Compound  Space group  Case  Method  Result  experimental value
AlMoC  P31m, #157  -  PET-MAD-S 1.6 (machine-learned potential)  volume 12 A^3/atom  -
ordered In0.5Al0.5N  P-4m2, #115  -  PET-MAD-S 1.6 (machine-learned potential)  Voigt–Reuss–Hill shear modulus 89.90 GPa; Young's modulus (Voigt–Reuss–Hill average) 230.0 GPa; single-crystal elastic constant C11 324.3 GPa; single-crystal elastic constant C12 54.30 GPa; single-crystal elastic constant C13 139.4 GPa; single-crystal elastic constant C33 247.4 GPa  -
LuIn3  Pm-3m, #221  -  DFT-PBE  volume 24 A^3/atom  volume 23.59 Å³/atom (diffraction)
ordered Ga0.2Al0.8Sb  Imm2, #44  -0.75% biaxial strain in the (010) plane  DFT-PBEsol  theoretical Eg 1.0 eV  Ga0.2Al0.8Sb (alloy, F-43m): band gap 1.49 eV (300 K, cast ingot, p-type 8.6e17 to 2.8e18 cm-3, optical)
ordered In0.5Al0.5P  P3m1, #156  on the lattice of GaAlP2  GW (G0W0@PBEsol)  theoretical Eg 2.0 eV  In0.5Al0.5P (alloy, F-43m): smallest direct gap 2.69 eV (film, 5 K)
LuAlO3  R3c  +1.6% biaxial strain in the (0001) plane  DFT (LDA)  theoretical minimum direct band gap 4.939 eV  -
TaMoMn4  P6_3/mmc, #194  -  DFT-PBE  net spin moment 0.1 Bohr magnetons per atom  -
Mg2InAlO5  P6_3/mmc, #194  -  DFT-PBEsol  electron effective mass m* 0.32 m0  -
NaLiNb2O6  R3, #146  -  DFT-PBE  orientationally averaged effective hole mass (harmonic average) 2.946 m0  -
Ba3PbS4  Pm-3m  -  optB88-vdW  ΔEf -2.0 eV/atom  -
rock-salt yttrium bismuthide  Fm-3m, #225  -  DFT-PBE  volume 32 A^3/atom  -
ordered In0.5Ga0.5Te  P-6m2, #187  -  PBE0  theoretical minimum direct band gap 1.602 eV  -
CoZn5O6  P3m1  -1% biaxial strain in the (0001) plane  DFT-PBE  net spin moment 0.3 Bohr magnetons per atom  -
VTiSi2  Cmmm, #65  -  LAK  ΔEf -0.3 eV/atom  -
bismuth chromite  R32, #155  -1% uniaxial strain along [0001]  DFT-PBEsol  unit-cell parameter a 5.625 Å; lattice parameter c 13.79 Å; ρ 8.146 g/cm³; mean NN distance 2.066 Å; shortest Bi nearest-neighbour distance 2.268 Å; longest Bi bond length in the first coordination shell 2.470 Å  unstrained BiCrO3 (perovskite, C2/c): density 8.715 g/cm³ (from unit-cell volume)
TaVSe5  I4mm, #107  at 8 GPa  SevenNet-0 (machine-learned potential)  volume 23 A^3/atom  -